First-principles data

With GFN1-xTB (tight binding), we obtain for Ti5C2N3 (space group R-3m) (-2% biaxial strain in the (0001) plane) an average volume per atom of 9.2 Å³ per atom.

With DFT (PBEsol), we obtain for a sheet of InSbSeTe2 an in-plane ⟨Y<sub>2D</sub>⟩ of 42.94 N/m.

With WC, we obtain for YInN2 (space group R-3m) an average volume per atom of 13.3 Å³ per atom.

With SevenNet-0 (machine-learned potential), we obtain for monoclinic yttrium oxide (space group No. 12) an average volume per atom of 14.1 Å³ per atom. Measurements on Y2O3 (Ia-3) find a volume of 14.81 Å³/atom (diffraction).

With PET-OMAD-S (machine-learned potential), we obtain for VInC<sub>2</sub> (space group No. 160) (biaxially strained by +3% in the (11-20) plane) an average volume per atom of 14.0 Å³ per atom.

With r2SCAN meta-GGA, we obtain for tetragonal CaTiO3 (space group I4/mcm) (+2.4% biaxial strain in the (001) plane, other dimensions held) a computed band gap of 2.55 eV. Experiment gives unstrained CaTiO3 (Pnma) a band gap of 3.3 eV (powder, diffuse reflectance).

Calculations on HfCe<sub>3</sub>O<sub>8</sub> (space group No. 12) with DFT (PBEsol) (remark: doubtful) yield an average electron effective mass of 6.28 m_e.

With vdW-DF-cx, we obtain for ordered W<sub>0.5</sub>Mo<sub>0.5</sub>Se<sub>3</sub> (space group No. 38) a formation energy per atom of 0.00 eV/atom.